When La2Sn5 (space group Cmmm) is calculated with DFT (PBE), the ρ is 7.23 g/cm3, the energy above the convex hull of competing phases is -6 meV per atom, the energy of cohesion is 4.10 eV atom⁻¹ and the DOS at the Fermi level is 0.45 per eV per atom.
We ran an optimally tuned hybrid (PBE-based) on Cs2BaPa2O7 (space group I4/mmm) and found that its tuned amount of Fock exchange in the short range is 24.1 % and its mean-square spread of the Wannier orbital chosen for optimal tuning is 1.79 Å².
We ran r2SCAN meta-GGA on Sr4Fe3O10 (space group I4/mmm) (remark: the magnetic order is undecided) and found that its maximum magnetic moment on an individual atom is 3.29 Bohr magnetons, its magnetic polarization J is 0.67 T, its Fermi-level spin polarization magnitude is 42 % and its energy gain of the FM state over the most stable alternative spin configuration is 1 meV per magnetic atom.
We ran r2SCAN meta-GGA on Mn2FeGe (space group Cmcm) and found that its mean atomic volume is 12.9 Å3/atom.
We ran PBEsol, harmonic on LuYH3 (space group Fd-3m) and found that its PBEsol frequency of the lowest zone-center optical mode (imaginary given as negative) is 55 cm⁻¹, its GGA-PBEsol frequency of the top Gamma-point phonon excluding the LO shift is 1161 cm⁻¹, its lowest phonon frequency at cell-doubling q-points (PBEsol, negative if imaginary) is 58 cm⁻¹, its PBEsol frequency of the most unstable phonon mode (negative, or 0 if no mode is unstable) is 0 cm⁻¹, its maximum phonon frequency (PBEsol) is 1161 cm⁻¹ and its mean vibrational frequency calculated with the PBEsol functional is 675 cm⁻¹.
We ran r2SCAN meta-GGA on boron nitride (space group P6_3/mmc) and found that its mean atomic volume is 9.3 Å3/atom. In the lab, it shows a volume of 9.04 Å³/atom (diffraction).
We ran r2SCAN meta-GGA on Ba2SrMoO6 (space group R-3) and found that its calculated direct gap Eg^dir is 2.69 eV.
We ran r2SCAN meta-GGA on nickel ditelluride (space group Pa-3) and found that its mean atomic volume is 22.6 Å3/atom. Experiment gives NiTe2 (P-3m1) a volume of 22.94 Å³/atom (diffraction).
When CrSn2NbO6 (space group R3) is calculated with r2SCAN+rVV10, the net spin moment is 0.00 μ_B/atom.
We ran r2SCAN meta-GGA on Mn3Ru3BAs2 (space group P-6) and found that its mean atomic volume is 13.6 Å3/atom.
When MgMoO4 (space group P3121) is calculated with r2SCAN+U, the ΔEf is -2.33 eV atom⁻¹. In experiments on MgMoO4 (C2/m), the formation enthalpy is -329.9 kcal/mol (298 K).
When V4GaC3 (space group P63/mmc) is calculated with r2SCAN meta-GGA, the mean atomic volume is 10.3 Å3/atom.
We ran r2SCAN+rVV10 on Ba2Ir (space group P-3m1) and found that its maximum magnetic moment on an individual atom is 0.01 Bohr magnetons, its magnetic polarization J is 0.01 T and its Fermi-level spin polarization magnitude is 1 %.
When thallium indium disulfide (space group I-4m2) is calculated with a learned potential, harmonic, on a structure that the potential relaxed and DFT didn't, the minimum optical mode frequency at Γ from a machine-learning force field (MLFF, imaginary modes negative) is 36 cm⁻¹, the ω_max(Γ) (MLIP, no LO-TO splitting) is 293 cm⁻¹, the MLIP-predicted frequency of the softest cell-doubling mode (negative for an unstable mode) is 21 cm⁻¹, the largest imaginary phonon frequency from a machine-learning potential (given as negative, 0 if none) is 0 cm⁻¹, the maximum phonon frequency (machine-learning potential) is 349 cm⁻¹ and the average phonon frequency from a machine-learning interatomic potential is 153 cm⁻¹.
We ran DFT (PBE) on double perovskite Ca2CrSbO6 and found that its ρ is 4.92 g/cm3, its energy above the convex hull of competing phases is 8 meV per atom and its energy of cohesion is 5.19 eV atom⁻¹.
When Li2AgP (space group P63/mmc) is calculated with r2SCAN+rVV10, the ρ is 4.13 g/cm3, the energy above the convex hull of competing phases is 19 meV per atom, the energy of cohesion is 3.02 eV atom⁻¹ and the DOS at the Fermi level is 0.07 per eV per atom.
When La2NiFeO6 (space group C2/m) is calculated with PBE+U, the maximum magnetic moment on an individual atom is 3.33 Bohr magnetons, the magnetic polarization J is 0.00 T and the energy gain of the FM state over the most stable alternative spin configuration is -26 meV per magnetic atom.
We ran r2SCAN meta-GGA on K5Co2S6 (space group Cm) and found that its ΔEf is -0.98 eV atom⁻¹.
We ran r2SCAN+rVV10 on MgMn2P2 (space group P2_1/m) and found that its ΔEf is -0.58 eV atom⁻¹.
We ran r2SCAN+rVV10 on LiSi2BO6 (space group C2) and found that its ρ is 2.73 g/cm3, its energy above the convex hull of competing phases is 39 meV per atom and its energy of cohesion is 6.31 eV atom⁻¹.
When LiBe2AlO4 (space group P-3m1) is calculated with r2SCAN meta-GGA, the calculated direct gap Eg^dir is 7.99 eV.
We ran optB86b-vdW on Si2O3ClF (space group P3) and found that its net spin moment is 0.00 μ_B/atom.
When O3-potassium chromite is calculated with DFT (PBE), the ρ is 4.17 g/cm3, the energy above the convex hull of competing phases is 26 meV per atom and the energy of cohesion is 4.57 eV atom⁻¹.
When HfTa2W2C5 (space group P6_3/mmc) is calculated with r2SCAN meta-GGA, the ρ is 14.52 g/cm3, the energy above the convex hull of competing phases is 153 meV per atom, the energy of cohesion is 8.06 eV atom⁻¹ and the DOS at the Fermi level is 0.22 per eV per atom.
When Cs6Fe4O9 (space group R-3) is calculated with r2SCAN+rVV10, the ΔEf is -1.74 eV atom⁻¹.
We ran r2SCAN meta-GGA on SrNpF6 (space group P21/m) and found that its ρ is 6.65 g/cm3, its energy above the convex hull of competing phases is -15 meV per atom and its energy of cohesion is 5.56 eV atom⁻¹.
When alpha-lithium gallate is calculated with DFT (PBE), the mean atomic volume is 9.2 Å3/atom. Measurements on LiGaO2 (Pna21) find a volume of 10.75 Å³/atom (diffraction).
We ran HSE06 hybrid DFT on Pb3BeO4 (space group P6_3) and found that its ΔEf is -1.48 eV atom⁻¹.
When GdHg (space group Pm-3m) is calculated with DFT (PBE), the net spin moment is 3.72 μ_B/atom.
We ran a test of r2SCAN+rVV10's magnetic order (no splitting calculated) on CuCl2 (space group I41/a) and found that its HSE06 mean altermagnetic band splitting is 0.000 eV.
When NaTl4O2I (space group C2/c) is calculated with r2SCAN+rVV10, the calculated band gap is 0.87 eV.
We ran r2SCAN+rVV10 on HfPS2 (space group P-3m1) and found that its net spin moment is 0.00 μ_B/atom.